{"compound": "w-InN", "system": "P = 4.5 GPa", "experimental value": "InN (P63mc) at ambient pressure: volume 15.39 Å³/atom (diffraction)", "method": "PBE+D3", "mean atomic volume [Å³/atom]": 15.7}
{"compound": "ZrSi", "space_group": "Cmmm", "experimental value": "ZrSi (Cmcm): volume 17.49 Å³/atom (diffraction)", "method": "PET-OMAD-S (machine-learned potential)", "mean atomic volume [Å³/atom]": 17.5}